intermetallic NiCu2Sn2 (space group P-6m2) was studied in RPA@r2SCAN, where its ΔE_f equals -0.1 eV per atom.
Within r2SCAN, strontium copper chloride (SrCuCl4) (space group I4/mcm) (remark: not the ground state) is found to have a ΔE_f of -1.8 eV per atom.
hafnium aluminum silicide (HfAlSi) (space group Fdd2) was studied in SOGGA, where its ΔE_f equals -0.4 eV per atom.
ordered Ti2Mg0.75Cd0.25 (space group C2/m) was studied in HSE06, where its ΔE_f equals 0.0 eV per atom.
copper niobium oxide (CuNbO3) (space group R-3) was studied in WC (remark: doubtful: it includes the strain energy of another functional's geometry), where its ΔE_f equals -1.9 eV per atom.
Within LDA, NaN3 (space group P4/mmm) is found to have a ΔE_f of -0.3 eV per atom. As measured, NaN3 (R-3m) has a formation enthalpy of 21.7 kJ/mol (298.15 K).
magnesium scandium oxide (Mg2Sc6O) (space group Fm-3m) was studied in MS0, where its ΔE_f equals -0.7 eV per atom.
HgMg3STe3 (space group Amm2) was studied in HSE06, where its ΔE_f equals -0.9 eV per atom.
tin lead selenide (Sn2Pb3Se6) (space group C2) was studied in rVV10 (remark: doubtful: it includes the strain energy of another functional's geometry), where its ΔE_f equals -0.4 eV per atom.
Within LDA, Ca6SeS4 (space group C2/m) (remark: doubtful: it includes the strain energy of another functional's geometry) is found to have a ΔE_f of -2.0 eV per atom.
Within HSE06, GeTe2 (space group I4/mmm) (remark: doubtful: it includes the strain energy of another functional's geometry) is found to have a ΔE_f of 0.1 eV per atom.
intermetallic TiNbRuAl5 (space group P4/mmm) was studied in LDA (remark: doubtful: it includes the strain energy of another functional's geometry), where its ΔE_f equals -0.3 eV per atom.
Within HSE06, intermetallic YAu2Cd (space group Fm-3m) (remark: doubtful: it includes the strain energy of another functional's geometry) is found to have a ΔE_f of -0.7 eV per atom.
Within SCAN, YScSn (space group P4/nmm) is found to have a ΔE_f of -0.8 eV per atom.
calcium tungsten oxide (CaWO3) (space group R-3c) was studied in r2SCAN, where its ΔE_f equals -2.5 eV per atom.
Within RPA@r2SCAN, AlB2N3 (space group Imm2) is found to have a ΔE_f of -1.2 eV per atom.
Within HSE06, hafnium niobium molybdenum carbide (HfNbMo2C4) (space group Cmmm) (remark: doubtful: it includes the strain energy of another functional's geometry) is found to have a ΔE_f of -0.3 eV per atom.
Sr2ZnCdO2S2 (space group Cm) was studied in HSE06 (remark: doubtful: it includes the strain energy of another functional's geometry), where its ΔE_f equals -1.8 eV per atom.
Within LDA, cubic TiS2 (space group Fd-3m) is found to have a ΔE_f of -1.5 eV per atom. In experiments on TiS2 (P-3m1), the formation enthalpy is -407 kJ/mol (powder, thermochemical tables of Kubaschewski et al.).
radium strontium fluoride (RaSrF2) (space group R-3m) was studied in r2SCAN, where its ΔE_f equals -3.0 eV per atom.
copper indium nitride (Cu2InN) (space group R-3m) was studied in LDA (remark: doubtful: it includes the strain energy of another functional's geometry), where its ΔE_f equals 0.4 eV per atom.
3R-WSe2 (space group R3m) was studied in PET-OMat-S+D3(BJ) (machine-learned potential), where its ΔE_f equals -0.6 eV per atom. In the lab, WSe2 (P63/mmc) shows a formation enthalpy of -190.2 kJ/mol (298.15 K, third-law evaluation of vapour pressures at 1173-1423 K, uncertainty 10 kJ/mol, Knudsen effusion).
Within r2SCAN+D3(BJ), lithium silver gallium sulfide (LiAgGa2S4) (space group I-42m) (remark: doubtful: it includes the strain energy of another functional's geometry) is found to have a ΔE_f of -1.0 eV per atom.
calcium copper indium sulfide (CaCu2InS4) (space group I-42m) was studied in r2SCAN, where its ΔE_f equals -0.9 eV per atom.